The point defect Mg_Li in orthorhombic LiC in Immm (under -1.5% of biaxial strain in the (100) plane, 25% Mg) was studied in PBE+D3(BJ), where its calculated widest gap near the Fermi level equals 2.639 eV and its calculated gap between filled and empty levels equals 0.000 eV.
F substituting for O (6-fold site) in hexagonal La2O3 in P-3m1 (under -1% of biaxial strain in the (0001) plane, 16.7% F) was studied in RPBE, where its calculated widest gap near the Fermi level equals 3.862 eV and its calculated gap between filled and empty levels equals 0.000 eV. As measured, undoped La2O3 (P-3m1) has a band gap of 6.0 eV (approximate).
The point defect Zn_Ga (site 3 of 5) in monoclinic Ga₅AlN₆ in Cm (10% Zn) was studied in GGA-PBE, where its calculated widest gap near the Fermi level equals 1.909 eV and its calculated gap between filled and empty levels equals 0.000 eV.
Within PW91, the point defect Sn_P (site 2 of 5) in monoclinic Ga₄Al₄P₅As₃ in Cm (1 in 10) (remark: doubtful: the moment doesn't fit the electron count, so bands are partly filled on this k-mesh) is found to have a calculated widest gap near the Fermi level of 0.489 eV and a calculated gap between filled and empty levels of 0.000 eV.
The point defect Oᵢ (q = 0) in zincite (ZnO) (36-atom cell) was studied in HSE06@PBE, where its calculated widest gap near the Fermi level equals 2.268 eV and its calculated gap between filled and empty levels equals 2.268 eV. As measured, undoped ZnO (wurtzite, P63mc) has a band gap of 3.35 eV (300 K, direct).
Within HSE, the point defect Vac_Al (q = 0) (site 1 of 3) in monoclinic Al₃B₅N₈ in Cm (32-atom cell) (remark: doubtful: the moment doesn't fit the electron count, so bands are partly filled on this k-mesh) is found to have a calculated widest gap near the Fermi level of 2.369 eV, a calculated gap between filled and empty levels of 0.000 eV, a net spin moment of the cell of 1.222 μB and a largest spin moment on one atom of 0.596 μB.
trigonal WMoS₂Se₂ in P3m1 was studied in vdW-DF-C09, where its calculated widest gap near the Fermi level equals 0.222 eV and its calculated gap between filled and empty levels equals 0.222 eV. Experiment gives WMoS2Se2 (alloy, P63/mmc) an optical gap of 1.74 eV (nanostructure, UV-Vis absorbance).
Within HSE, the point defect Vac_Si (q = 0) in cubic Sn₃SiC₄ in P4̄3m (32-atom cell) (remark: doubtful) is found to have a calculated widest gap near the Fermi level of 0.500 eV.
The point defect Ga_Al (q = 0) in tetragonal In₂GaAlN₄ in I4̄2m (32-atom cell) was studied in HSE06@PBE, where its calculated widest gap near the Fermi level equals 1.593 eV and its calculated gap between filled and empty levels equals 1.593 eV.
The point defect Hg_In in 3R-CuInO₂ (1 in 7) was studied in r²SCAN, where its calculated widest gap near the Fermi level equals 0.508 eV and its calculated gap between filled and empty levels equals 0.000 eV.
Within SCAN, trigonal ZrSnS₂Se₂ in P3m1 is found to have a calculated widest gap near the Fermi level of 0.424 eV and a calculated gap between filled and empty levels of 0.424 eV.
The point defect Hf_Ti (5-fold site) in monoclinic Pb₃ZrTi₂O₉ in Pm (1 in 4) was studied in r²SCAN, where its calculated widest gap near the Fermi level equals 2.616 eV and its calculated gap between filled and empty levels equals 2.616 eV.
Within GGA-PBEsol, Sb substituting for Cd in defect chalcopyrite CdIn2Te4 in I-4 (1 in 5) is found to have a calculated widest gap near the Fermi level of 0.733 eV and a calculated gap between filled and empty levels of 0.000 eV. Experimentally, undoped CdIn2Te4 (I-4) has a band gap of 1.15 eV (293 K, indirect, unpolarized, optical absorption).
ReNCl4 in I4 was studied in GGA-PBE, where its calculated widest gap near the Fermi level equals 1.153 eV and its calculated gap between filled and empty levels equals 0.954 eV.
Within PBE+D3(BJ), a neutral Bi-on-Sb antisite in a sheet of BiSbTe3 (20-atom cell) is found to have a calculated widest gap near the Fermi level of 1.024 eV and a calculated gap between filled and empty levels of 1.024 eV.
C substituting for N (site 4 of 4) in alpha-Si3N4 in P31c (1 in 16) was studied in PBE0@PBE (remark: doubtful), where its calculated widest gap near the Fermi level equals 3.280 eV and its net spin moment of the cell equals 1 μB. As measured, undoped Si3N4 (P31c) has an optical gap of 5.6 eV (powder, diffuse reflectance edge).
Within rev-vdW-DF2, the point defect Vac_C (q = 0) in 3R graphite (C) (32-atom cell) (remark: doubtful: the moment doesn't fit the electron count, so bands are partly filled on this k-mesh) is found to have a calculated widest gap near the Fermi level of 0.224 eV and a calculated gap between filled and empty levels of 0.000 eV. In the lab, undoped C (diamond, Fd-3m) shows a band gap of 5.6 eV (0 K).
The point defect Zn_Cd (q = 0) (site 2 of 4) in monoclinic BeCd₄Zn₃Te₈ in Pm (32-atom cell) was studied in GGA-PBE, where its calculated widest gap near the Fermi level equals 1.384 eV and its calculated gap between filled and empty levels equals 1.384 eV.
orthorhombic InAlPAs in Pmm2 was studied in DFT-LDA, where its calculated widest gap near the Fermi level equals 1.053 eV and its calculated gap between filled and empty levels equals 1.053 eV.
Within GGA-PBEsol, the point defect Ru_Ta in orthorhombic LaTaO₄ (1 in 4) is found to have a calculated widest gap near the Fermi level of 1.172 eV and a calculated gap between filled and empty levels of 0.462 eV.
orthorhombic InGaAlP₃ in Imm2 was studied in revTPSS, where its calculated widest gap near the Fermi level equals 1.482 eV and its calculated gap between filled and empty levels equals 1.482 eV.
Within r²SCAN+D3(BJ), monoclinic GeS₂ in C2/m is found to have a calculated widest gap near the Fermi level of 2.220 eV and a calculated gap between filled and empty levels of 2.220 eV. In the lab, GeS2 (phase not stated) shows a band gap of 3.4 eV.
rhombohedral MgPbSSe in R3m was studied in B3LYP, where its calculated widest gap near the Fermi level equals 1.835 eV and its calculated gap between filled and empty levels equals 1.835 eV.
Within PBE0, the point defect Ni_Li (site 1 of 2) in rhombohedral Li₂TaNbO₆ in R3 (1 in 8) is found to have a calculated widest gap near the Fermi level of 4.150 eV, a calculated gap between filled and empty levels of 0.000 eV, a net spin moment of the cell of 1 μB and a largest spin moment on one atom of 1.637 μB.